| crystal | space group | case | functional | remark | result | observed |
|---|---|---|---|---|---|---|
| Bi$_2$SbSe$_3$ | #156 | - | PBE+D3(BJ) | - | ρ 7.603 g/cc; mean distance to the closest neighbouring atom 2.906 Å; a-axis length 4.163 Å; lattice parameter c 22.60 Å; Se-site bond distance averaged over the first neighbor shell 2.939 Å | - |
| ZrSiN2O | Cc | on the lattice of GeSiN2O | r2SCAN | - | effective mass of electrons 1.69 m_e | - |
| BaVS$_3$ (barium vanadium trisulfide) | #194 | on the lattice of BaZrS3 | PBE | - | total magnetic moment per atom 0.2 Bohr magnetons per atom | - |
| YScInN3 | P3m1 | - | revPBE | - | effective mass of electrons 0.46 m_e | - |
| La$_2$ScAlO$_6$ | #123 | at 8 GPa | PBE | - | effective mass of electrons 0.61 m_e | - |
| PtTe$_2$ (platinum ditelluride) | - | 2D form | PBEsol | without LO-TO splitting | ω$_{max}$(Γ) 182 cm^-1 | - |
| Pb$_2$ZrTaO$_6$ | #123 | - | PBE | - | near-Fermi-level density of states (DOS, window half-width ≈ 0.2 eV) 0.331 states/eV per atom | - |
| Na$_6$AsPO$_8$ | #195 | at 7.5 GPa | PBEsol | - | cell volume per atom 12 Å3/atom | - |
| CuMgS$_2$ | #187 | - | MACE-MPA-0 (machine-learned potential) | without LO-TO splitting | ω$_{max}$(Γ) 477 cm^-1 | - |
| NbN (niobium(III) nitride) | #109 | - | SevenNet-0 (machine-learned potential) | - | frequency of the lowest Γ-point optical mode (negative values denote imaginary frequencies) 152.1 cm^-1 | - |
| ScTeCl | - | sheet | PBE | without LO-TO splitting | ω$_{max}$(Γ) 288 cm^-1 | - |
| LaFeSi | #129 | -1.5% uniaxial strain along [001] | r2SCAN | without LO-TO splitting | ω$_{max}$(Γ) 381 cm^-1 | - |
| TiTaNbN$_3$ | #107 | - | SevenNet-l3i5 (machine-learned potential) | - | B$_0$ 308 GPa | - |
| TaNbRu$_6$ | #123 | +0.8% biaxial strain in the (001) plane | LAK | - | near-Fermi-level density of states (DOS, window half-width ≈ 0.2 eV) 1.023 states/eV per atom | - |
| chalcopyrite CuInSe2 | I-42d | +3% biaxial strain in the (001) plane | PBEsol | - | cell volume per atom 25 Å3/atom | unstrained CuInSe2 (I-42d): volume 24.30 Å³/atom (293 K, diffraction) |
| SnSSe | #156 | -1.2% biaxial strain in the (0001) plane | CHGNet 0.3.0+D3(BJ) (machine-learned potential) | - | cell volume per atom 23 Å3/atom | - |